r2SCAN meta-GGA run on PtCo2Fe3 [P4/mmm] finished: magnetic moment = 2.2 μB per atom
DFT (PBEsol) run on Ti4CN [I-4m2] finished: lattice constant a = 4.159 Å, lattice constant c = 8.801 Å
DFT (PBEsol) run on FeCo [Cmmm] finished: volume = 11 Å³ per atom; vs observed: FeCo (Pm-3m): volume = 11.66 Å³/atom (diffraction)
PET-OMat-S (machine-learned potential) run on Sn2CuAu [Pnnm] finished: formation energy = -0.1 eV per atom
DFT (PBEsol) run on RuFe7 [P-6m2], neutral Fe monovacancy (V_Fe) (site 3 of 3), 24-atom supercell (remark: doubtful) finished: spin polarisation near the Fermi level = 2.65 %, net spin moment of the cell = 5.857 μB, largest spin moment on one atom = 1.250 μB
DFT (PBEsol) run on Ni(110) surface [Fm-3m], 6.1 Å thick finished: work function = 4.6 eV; vs observed: work function = 5.04 eV (fcc, single crystal, (110) face, photoemission)
DFT (PBE) run on ordered SnAs0.75P0.25 [Pm-3m] finished: bulk modulus = 66 GPa
DFT (PBE) run on ordered Ga0.5Al0.5N(11-20) surface [P3m1], 9.5 Å thick finished: ionization energy = 5.8 eV